Calculated properties

With v2-sregTM, we obtain for SrAuGaN in P4/nmm (remark: doubtful) a DOS near EF (about ±0.2 eV) of 0.268 states/eV per atom.
With LAK, we obtain for cubic CuRhScSi in No. 216 a DOS near EF (about ±0.2 eV) of 0.507 states/eV per atom and a mean Fermi velocity ⟨vF⟩ of 4.499 10⁵ m/s.
With DFT (PBEsol), we obtain for Sc2PtAg in P4/mmm (on the lattice of Sc2NiAg) a DOS near EF (about ±0.2 eV) of 0.751 states/eV per atom and a mean Fermi velocity ⟨vF⟩ of 4.723 10⁵ m/s.
Calculations on Heusler AlCo2Nb (+0.8% biaxial strain in the (001) plane) with DFT (r2SCAN) yield a DOS near EF (about ±0.2 eV) of 0.212 states/eV per atom, a mean Fermi velocity ⟨vF⟩ of 4.514 10⁵ m/s, a spin polarization near EF of 99.97 %, a maximum spin magnetic moment on a single atom of 1.194 Bohr magnetons, a ΔE vs. the undeformed cell of 1.663 meV/atom and a mean in-plane normal stress in the tension-positive convention of 2.551 GPa. In the lab, unstrained AlCo2Nb (Fm-3m) shows an ordered moment of 0.67 μB (for Co).
Calculations on orthorhombic Mo3TaNb2 in No. 35 with hybrid DFT (HSE06) yield a DOS near EF (about ±0.2 eV) of 0.630 states/eV per atom.
Calculations on trigonal VTiS2Se2 in No. 164 with revTPSS yield a DOS near EF (about ±0.2 eV) of 0.357 states/eV per atom, a spin polarization near EF of 15.59 % and a maximum spin magnetic moment on a single atom of 0.940 Bohr magnetons.
Calculations on orthorhombic PtPd2TcO6 in No. 65 with r²SCAN+rVV10 yield a DOS near EF (about ±0.2 eV) of 0.572 states/eV per atom.
Calculations on orthorhombic In4AlAs2Bi3 in No. 44 with DFT (r2SCAN) yield a DOS near EF (about ±0.2 eV) of 0.036 states/eV per atom.
With WC, we obtain for tetragonal AlPt2Mo in No. 123 a DOS near EF (about ±0.2 eV) of 0.765 states/eV per atom and a mean Fermi velocity ⟨vF⟩ of 4.124 10⁵ m/s.
With MS-PBEl, we obtain for orthorhombic RuWV4 in No. 65 (-3% biaxial strain in the (001) plane) a DOS near EF (about ±0.2 eV) of 0.495 states/eV per atom.
Calculations on trigonal Cu2SrBaAs2 in No. 164 (on the lattice of BaSrPt2As2) with DFT (PBEsol) yield a DOS near EF (about ±0.2 eV) of 0.213 states/eV per atom, an orientationally averaged unscreened plasma frequency of 1.707 eV, a Drude plasma frequency for light polarized in the basal plane of 2.010 eV, a c-axis unscreened plasma energy of 0.816 eV, a directionally averaged resistivity–mean free path product of 68.19 10⁻¹⁶ Ω m² and a basal-plane ρλ of 51.97 10⁻¹⁶ Ω m².
Calculations on tetragonal Co2LuGe2 in No. 139 with DFT (PBEsol) yield a DOS near EF (about ±0.2 eV) of 0.592 states/eV per atom.
With r²SCAN-L, we obtain for rhombohedral GaNi2Y in No. 166 a DOS near EF (about ±0.2 eV) of 0.600 states/eV per atom and a mean Fermi velocity ⟨vF⟩ of 4.962 10⁵ m/s.
With hybrid DFT (HSE06), we obtain for Sr2Cu in I4/mcm a DOS near EF (about ±0.2 eV) of 0.699 states/eV per atom.
With DFT-LDA, we obtain for LaGa2Al2 in I4/mmm a DOS near EF (about ±0.2 eV) of 0.427 states/eV per atom.
With r²SCAN+rVV10+SOC, we obtain for orthorhombic PdB in No. 63 a DOS near EF (about ±0.2 eV) of 0.335 states/eV per atom and a mean Fermi velocity ⟨vF⟩ of 5.795 10⁵ m/s.
With rev-vdW-DF2, we obtain for orthorhombic PtW5 in No. 65 a DOS near EF (about ±0.2 eV) of 0.879 states/eV per atom.
With hybrid DFT (HSE06), we obtain for CoPt3 in C2/m (+3.6% biaxial strain in the (001) plane) a DOS near EF (about ±0.2 eV) of 0.440 states/eV per atom, a spin polarization near EF of -33.81 %, a maximum spin magnetic moment on a single atom of 2.512 Bohr magnetons, a ΔE vs. the undeformed cell of 34.68 meV/atom and a mean in-plane normal stress in the tension-positive convention of 9.741 GPa. Experiment gives unstrained CoPt3 (Cu3Au type, Pm-3m) an ordered moment of 1.64 μB (for Co, atomically ordered).
With DFT-LDA, we obtain for tetragonal GaAgPtPd in No. 139 a DOS near EF (about ±0.2 eV) of 0.274 states/eV per atom.
With optB86b-vdW, we obtain for Ag4CuAl5 in P-6m2 a DOS near EF (about ±0.2 eV) of 0.246 states/eV per atom.
Calculations on Mo2BC in Amm2 with WC yield a DOS near EF (about ±0.2 eV) of 0.492 states/eV per atom and a mean Fermi velocity ⟨vF⟩ of 5.921 10⁵ m/s.
With r²SCAN+SOC, we obtain for hexagonal ZnMo4C2P in No. 187 a DOS near EF (about ±0.2 eV) of 0.448 states/eV per atom.
Calculations on cubic Ir4ZrMg3 in No. 229 with HISS+SOC yield a DOS near EF (about ±0.2 eV) of 0.231 states/eV per atom.
With DFT-LDA, we obtain for orthorhombic TiZrHf2N4 in No. 47 a DOS near EF (about ±0.2 eV) of 0.363 states/eV per atom.
Calculations on tetragonal ZnIr2Y3 in No. 123 with BLYP (remark: doubtful) yield a DOS near EF (about ±0.2 eV) of 0.613 states/eV per atom.
With DFT (PBEsol), we obtain for tetragonal AuTa in No. 129 a DOS near EF (about ±0.2 eV) of 0.986 states/eV per atom and a mean Fermi velocity ⟨vF⟩ of 2.931 10⁵ m/s.
With HSEsol, we obtain for hexagonal AlZnTa4N2 in No. 187 a DOS near EF (about ±0.2 eV) of 0.300 states/eV per atom.
With TPSS, we obtain for orthorhombic Cd3Pt in No. 47 a DOS near EF (about ±0.2 eV) of 0.304 states/eV per atom and a mean Fermi velocity ⟨vF⟩ of 10.26 10⁵ m/s.
With DFT (r2SCAN), we obtain for tetragonal AgLaTe in No. 129 (+0.75% uniaxial strain along [100]) a DOS near EF (about ±0.2 eV) of 0.223 states/eV per atom, a ΔE vs. the undeformed cell of 0.211 meV/atom and a uniaxial tensile stress (negative in compression) of 0.315 GPa.
With r²SCAN+SOC, we obtain for AlB2-type chromium diboride (+2.25% shear strain between [1-100] and [11-20]) a DOS near EF (about ±0.2 eV) of 0.395 states/eV per atom, a maximum spin magnetic moment on a single atom of 2.157 Bohr magnetons and a magnitude of the largest atomic orbital magnetic moment of 0.010 Bohr magnetons. Experimentally, unstrained CrB2 (hexagonal C32 (AlB2-type), P6/mmm) has an ordered moment of 0.5 μB (single crystal, for Cr, neutron scattering).
With DFT-LDA, we obtain for In4AsSb3 in R3m (on the lattice of In4PSb3) a DOS near EF (about ±0.2 eV) of 0.042 states/eV per atom.
Calculations on MoRh3Ga2 in P4/mmm with HSEsol yield a DOS near EF (about ±0.2 eV) of 0.276 states/eV per atom, a shear modulus (VRH average) of 132.8 GPa, an isotropic Young's modulus in the Voigt–Reuss–Hill (VRH) scheme of 341.6 GPa, an elastic stiffness coefficient c11 of 469.2 GPa, an elastic stiffness coefficient c12 of 137.7 GPa and an elastic stiffness coefficient c13 of 202.1 GPa.